Crystal  Space group  System  Method  Remark  Result  experiment
RbGeTe2  I4/mcm, No. 140  with the lattice vectors of RbSnTe2  r2SCAN  -  computed band gap 0.0 eV  -
Ca5Cd4Al  P4/mmm  -  r2SCAN+SOC  -  computed band gap 0.0 eV  -
CaNb2O6  P4/mmm, No. 123  -  EV93  doubtful  hole mass (harmonic mean over directions) 1.571 m_e  -
ordered Sn0.45Ge0.15Si0.4  C2, No. 5  -  r2SCAN  -  shortest distance from Si to its first shell of neighbours 2.447 Å; longest distance from Si to its first shell of neighbours 2.614 Å  -
CsTaAs2O8  C2/m, No. 12  ε_biax = +0.5% in the (010) plane  PBEsol  -  volume 18 Å³ per atom  -
IrPb2  C2/m, No. 12  -  r2SCAN  -  volume 23 Å³ per atom  -
Cd2HgZn2Te5  R3m, No. 160  R3m configuration, 30% heteroatomic pairs  Stillinger-Weber (force field)  -  elastic Debye temperature 183.1 K  -
RbIrF6  R-3m  -  SevenNet-0 (machine-learned potential)  -  volume 17 Å³ per atom  -
Bi2O2S  Pnnm, No. 58  -  HSE06  -  volume 18 Å³ per atom  -
Ta2Ru5  R-3m, No. 166  -  PET-OMAD-S (machine-learned potential)  -  volume 15 Å³ per atom  -
rhombohedral LaAlO3  R-3c, No. 167  ε_biax = -1% in the (10-10) plane  PBEsol+D3(BJ)  -  computed band gap 3.6 eV  unstrained LaAlO3 (R-3c): band gap = 5.6 eV (single crystal, optical measurement)
wolframite-type ScTaO4  -  +1.2% [010] uniaxial strain  PBEsol  -  energy relative to the unstrained cell 0.757 meV/atom; uniaxial stress, positive in tension 1.938 GPa  -
PbCd2ZnSe4  P1  -  PBEsol  -  formation energy -0.5 eV per atom  -
ZnMoO3  R-3  -  PBEsol  without LO-TO splitting  highest zone-center phonon frequency 683 cm⁻¹  -
Fe5Pt4Co  P4/mmm  -  r2SCAN  -  volume 13 Å³ per atom  -
KLiSn4Cl10  I422  -  MACE-MPA-0 (machine-learned potential)  -  formation energy -1.3 eV per atom  -
CdZn3S2Se2  Pmm2, No. 25  -  HSE12s  -  volume 23 Å³ per atom  -
Nb2V3Mo  R-3m, No. 166  -3% biaxial strain in (0001), no Poisson relaxation  mBEEF  doubtful: the average over energy may be far from the value at the Fermi level itself, and can even change the other way  density of states within about 0.2 eV of the Fermi level 0.727 states/eV per atom  -
PuFe2  P63/mmc, No. 194  -  LDA  doubtful: the cells may be in different spin or electronic states, so their differences needn't come from the stated change  volume 12 Å³ per atom  -
TlGaSeTe  P-6m2, No. 187  -4.5% biaxial strain in (0001), no Poisson relaxation  rev-vdW-DF2  -  energy relative to the unstrained cell 20.83 meV/atom; mean in-plane stress, positive in tension -2.463 GPa  -
CoAl2  Fm-3m, No. 225  -  PET-OMat-S (machine-learned potential)  -  shear modulus (Hill average) 44.35 GPa; Young's modulus (Hill average) 118.2 GPa; elastic constant C11 175.2 GPa; elastic constant C12 88.23 GPa; elastic constant C44 44.96 GPa; Poisson's ratio (Hill average) 0.332  -
TiRh3  Pm-3m  -  PBEsol  -  mean Fermi velocity 4.046 10⁵ m/s  -
Fe4CoNi3  P4mm, No. 99  ε_biax = +3% in the (100) plane  MEAM (force field)  -  energy relative to the unstrained cell 20.66 meV/atom; mean in-plane stress, positive in tension 9.229 GPa  -
C5H8NO3PS  P21/c, No. 14  -  r2SCAN+D3(BJ)  -  lowest optical phonon at the zone centre (negative if imaginary) 51.29 cm⁻¹  -